Crystal; Space group; System; Method; Remark; Result; measured
orthorhombic ZrTi3O8 (zirconium titanium oxide); Cmmm; [100]–[010] shear strain: +1.5%; PBE0; -; calculated band gap 4.31 eV; -
cubic perovskite RbPbI3; -; -; GW (G0W0@PBE); -; calculated band gap 2.10 eV; -
high-temperature clinoenstatite (MgSiO3); -; -; rigid-ion Morse (force field); -; volume 11.0 Å³/atom; MgSiO3 (Pbca): volume 10.39 Å³/atom (diffraction)
NbPtS2Se2; Imm2; -; MACE-MPA-0 (machine-learned potential); without LO-TO splitting; highest zone-center phonon 352 cm-1; -
Ti6BSi2; P-62m; -0.8% biaxial strain in the (0001) plane; PBEsol; -; volume 14.1 Å³/atom; unstrained Ti6BSi2 (P-62m): volume 14.86 Å³/atom (diffraction)
Pb2RuSnO6; I4/m; -; PBEsol; -; volume 12.8 Å³/atom; -
monoclinic Sr4AlNbO8 (strontium aluminum niobium oxide); C2/m; -; PET-MAD-S 1.6 (machine-learned potential); without LO-TO splitting; highest zone-center phonon 760 cm-1; -
monoclinic HfZr2N3 (hafnium zirconium nitride); C2/m; -; PBEsol; -; volume 11.7 Å³/atom; -
orthorhombic ZrSnSi2O8; Immm; -; HSE06@PBE; -; calculated smallest direct gap 4.324 eV; -
tetragonal Sc2TiAlO6 (scandium titanium aluminum oxide); P4/mmm; -; PBE; -; formation energy -2.75 eV/atom; -
Zr2N2S; P63/mmc; +2.25% shear strain between [1-100] and [11-20]; PBE; -; electron effective mass 0.43 m_e; -
trigonal PbMgSeTe; P3m1; -; PET-OMat-S (machine-learned potential); without LO-TO splitting; highest zone-center phonon 257 cm-1; -
rhombohedral AsSb3Se2Te4; R3m; -; PET-OMat-S+D3(BJ) (machine-learned potential); -; formation energy -0.13 eV/atom; -
rhombohedral Zr3Si3N8; R3; +2.4% isotropic strain within the (0001) plane; r²SCAN; -; "lattice constant a 9.463 Å; lattice constant c 6.628 Å; density 4.555 g/cm³; mean distance to the nearest neighbour 1.810 Å; shortest distance from N to its first shell of neighbours 1.705 Å; longest distance from N to its first shell of neighbours 1.982 Å"; -
trigonal V17Au3Sn6 intermetallic; P31m; -; PBE; -; magnetic moment 0.06 μB/atom; -
zinc-blende CuCl; F-43m; under uniaxial strain of -2% in the [001] direction; RPBE; -; "energy relative to the unstrained cell 0.515 meV/atom; uniaxial stress, positive in tension -0.324 GPa"; -
monoclinic Hf2Si2SO7; Cm; -; LDA; -; hole mass (harmonic mean over directions) 1.510 m_e; -
trigonal AuAlSe2 (gold aluminum selenide); P3m1; -; PBE; -; formation energy -0.33 eV/atom; -
tetragonal Sc2NbCo5B2 (scandium niobium cobalt boride); P4/mbm; -; PBE; -; formation energy -0.48 eV/atom; -
orthorhombic In2GaAs3 (indium gallium arsenide); Imm2; [001]–[100] shear strain: +4.5%; PET-OMat-S (machine-learned potential); -; "energy relative to the unstrained cell 6.441 meV/atom; shear stress 1.672 GPa"; -
tetragonal Ni2PCl; P-4m2; -; LDA; -; volume 14.5 Å³/atom; -
cubic Ag3In intermetallic; Pm-3m; in the unit cell of Mg3In; r2SCAN+rVV10; -; "density of states within about 0.2 eV of the Fermi level 0.359 states/eV per atom; mean Fermi velocity 11.29 10⁵ m/s"; -
cubic LiIrGa2 intermetallic; Fm-3m; +3% isotropic strain within the (001) plane; r²SCAN; -; "density of states within about 0.2 eV of the Fermi level 0.362 states/eV per atom; mean Fermi velocity 8.454 10⁵ m/s; mean in-plane stress, positive in tension 2.717 GPa"; -
sillimanite (Al2SiO5); Pnma; -0.8% isotropic strain within the (100) plane; r²SCAN; -; "hole mass (harmonic mean over directions) 2.508 m_e; energy relative to the unstrained cell 1.531 meV/atom; mean in-plane stress, positive in tension -2.742 GPa"; -